First-principles data

According to r²SCAN+D3, cubic TlI has a TO phonon wavenumber at the Brillouin zone centre of 31.3 cm^-1. Experimentally, it has a zone-centre TO phonon of 52 cm⁻¹ (CsCl type). According to an optimally tuned hybrid with spin-orbit coupling, demicheleite-(I) (BiSI) (No. 62) (geometry from r2SCAN plus rVV10 nonlocal correlation) has a calculated lowest direct bandgap of 1.95 eV. Measurements on it find a smallest direct gap of 1.63 eV (room-temperature photoluminescence peak). At the optB86b-vdW level, langbeinite-type Tl2Cd2S3O12 shows a calculated lowest direct bandgap of 4.41 eV. At the DFT (r2SCAN) level, cubic BaF2 (Fm-3m) shows a C33 of 94.2 GPa, a C44 of 26.2 GPa and a C66 of 26.2 GPa. When it is measured, the C44 is 25.3 GPa (frankdicksonite, single crystal, 298 K). At the r²SCAN+rVV10 level, chalcopyrite GaCuS2 (No. 122) shows a static k value of 9.7. Experimentally, it has a static permittivity of 9.53 (average over crystal directions). At the PBE0 level, tetragonal CuBaSeF (No. 129) shows a calculated E_g of 3.30 eV. In the lab, it shows a band gap of 3.0 eV (P4/nmm, 298 K, bulk, undoped). According to DFT (PBE), rock-salt LiCl (remark: without LO-TO splitting) has a highest optical phonon frequency at Γ of 167 cm^-1. In the lab, LiCl (Fm-3m) shows a highest zone-centre phonon of 201 cm⁻¹ (film, far-infrared transmission). According to rev-vdW-DF2, A-type Pr2O3 (No. 164) has a mean atomic volume of 15.9 Å³/atom. As measured, Pr2O3 (P321) has a volume of 15.40 Å³/atom (diffraction). According to vdW-DF-cx, alpha-MnAs (P63/mmc) has a mean atomic volume of 14.9 Å³/atom. In experiments on MnAs (Pnma), the volume is 16.73 Å³/atom (diffraction). At the QSGW with the vertex level, orthorhombic InLaO3 (No. 62) (structure from r2SCAN relaxation) shows a calculated lowest direct bandgap of 5.61 eV. At the rev-vdW-DF2 level, D8m Cr5Si3 shows a formation energy per atom of -0.28 eV/atom. Experimentally, it has a formation enthalpy of -0.2739 eV/atom (298 K). At the RPBE level, zabuyelite (Li2CO3) (No. 15) (remark: of the electrons alone, at long wavelengths) shows an optical refractive index of 1.52 and a birefringence Δn of 0.160. In the lab, Li2CO3 (C2/c) shows a refractive index of 1.43 (monoclinic, at 589 nm, lower of two listed values). At the DFT-LDA level, L12 PdCu3 (Pm-3m) shows a mean atomic volume of 11.8 Å³/atom. As measured, PdCu3 (Pm-3m) has a volume of 12.56 Å³/atom (diffraction). According to rev-vdW-DF2, orthorhombic CdDyCsSe3 (No. 63) has a mean atomic volume of 31.0 Å³/atom. In the lab, CdDyCsSe3 (Cmcm) shows a volume of 31.00 Å³/atom (153 K, diffraction). At the r²SCANh level, hexagonal ZnBa3Sb2O9 (No. 194) shows a static k value of 19.0. Experiment gives ZnBa3Sb2O9 (P63/mmc) a static permittivity of 13 (ceramic, at 7.7 GHz). According to AFQMC, KF (Fm-3m) (on the r2SCAN structure) (remark: in a supercell of 8 atoms, carried to the infinite crystal by the RPA) has a mean atomic volume of 18.7 Å³/atom. When it is measured, the volume is 19.11 Å³/atom (diffraction). According to r²SCANh, Ca4LaO(BO3)3 (Cm) has a formation energy per atom of -3.23 eV/atom. At the G₀W₀@r²SCAN, plus r²SCAN's shift by spin-orbit coupling level, GaP (structure from r2SCAN relaxation) shows a calculated lowest direct bandgap of 2.87 eV. Measurements on it find a smallest direct gap of 2.8 eV (zincblende, 0 K). According to vdW-DF2, orthorhombic perovskite ScTbO3 has a mean atomic volume of 13.1 Å³/atom. Experimentally, ScTbO3 (Pnma) has a volume of 12.39 Å³/atom (diffraction). At the DFT (r2SCAN) level, monoclinic InCdCsTe3 (No. 15) shows a calculated E_g of 1.68 eV. Experimentally, it has a band gap of 1.78 eV (direct). At the B3LYP level, scheelite-type MoBaO4 (No. 88) (remark: the highest of several in any direction) shows a long-wavelength LO phonon frequency ω_LO of 913 cm^-1. At the HSEsol level, β-PbF2 shows a static k value of 33.5. When it is measured, the static permittivity is 29.3 (cubic, temperature doubtful, printed as about 20 K). At the B3LYP level, cubic Rb2TeI6 (geometry from r2SCAN plus rVV10 nonlocal correlation) shows a calculated E_g of 2.11 eV. When Rb2TeI6 (P4/mnc) is measured, the optical gap is 1.43 eV (optical). At the revTPSS level, CsCeCdSe3 (Cmcm) shows a mean atomic volume of 33.8 Å³/atom. When it is measured, the volume is 32.91 Å³/atom (153 K, diffraction).